Relaxed structures from a DFT study of BP (F-43m) with Cd on 3.12% of the B sites (1.3×10²¹ cm⁻³); periodic array of neutral dopants, at the undoped r2SCAN lattice

They can include metastable forms, forms that only their symmetry keeps from distorting, and reference structures, such as a clean host or a free molecule. Many lattices were held, and may come from another functional.

A doped cell (31 B, 1 Cd and 32 P atoms), relaxed in r2SCAN on the undoped crystal's lattice:
64
Lattice="9.0723 0 0 0 9.0723 0 0 0 9.0723" pbc="T T T"
Cd 0 0 0
B 4.536 0 0
B 2.315 2.315 0.006
B 0 4.536 0
B 4.536 4.536 0
B 6.758 6.758 0.006
P 5.669 1.132 1.132
P 3.429 3.429 1.129
P 7.94 3.403 1.132
P 5.644 5.644 1.129
P 1.132 5.669 1.132
P 3.403 7.94 1.132
P 1.326 1.326 1.326
P 7.746 7.746 1.326
B 2.315 0.006 2.315
B 0.006 2.315 2.315
B 4.539 2.267 2.267
B 2.267 4.539 2.267
B 6.805 4.534 2.267
B 4.534 6.805 2.267
B 9.067 6.758 2.315
B 6.758 9.067 2.315
P 3.429 1.129 3.429
P 7.94 1.132 3.403
P 1.129 3.429 3.429
P 5.672 3.4 3.4
P 7.943 5.644 3.429
P 3.4 5.672 3.4
P 1.132 7.94 3.403
P 5.644 7.943 3.429
B 0 0 4.536
B 4.536 0 4.536
B 2.267 2.267 4.539
B 6.805 2.267 4.534
B 0 4.536 4.536
B 4.536 4.536 4.536
B 2.267 6.805 4.534
B 6.805 6.805 4.539
P 5.644 1.129 5.644
P 7.943 3.429 5.644
P 1.129 5.644 5.644
P 3.429 7.943 5.644
P 1.132 1.132 5.669
P 3.4 3.4 5.672
P 5.672 5.672 5.672
P 7.94 7.94 5.669
B 6.758 0.006 6.758
B 4.534 2.267 6.805
B 9.067 2.315 6.758
B 2.267 4.534 6.805
B 6.805 4.539 6.805
B 0.006 6.758 6.758
B 4.539 6.805 6.805
B 2.315 9.067 6.758
P 7.746 1.326 7.746
P 1.326 7.746 7.746
P 3.403 1.132 7.94
P 1.132 3.403 7.94
P 5.644 3.429 7.943
P 3.429 5.644 7.943
P 7.94 5.669 7.94
P 5.669 7.94 7.94
B 6.758 2.315 9.067
B 2.315 6.758 9.067
